Computed values

With DFT-r2SCAN, we obtain for monoclinic Sr₃Cr₂O₈ (No. 5) a volume of 13.8 Å³/atom. As measured, Sr3Cr2O8 (R-3m) has a volume of 13.89 Å³/atom (diffraction).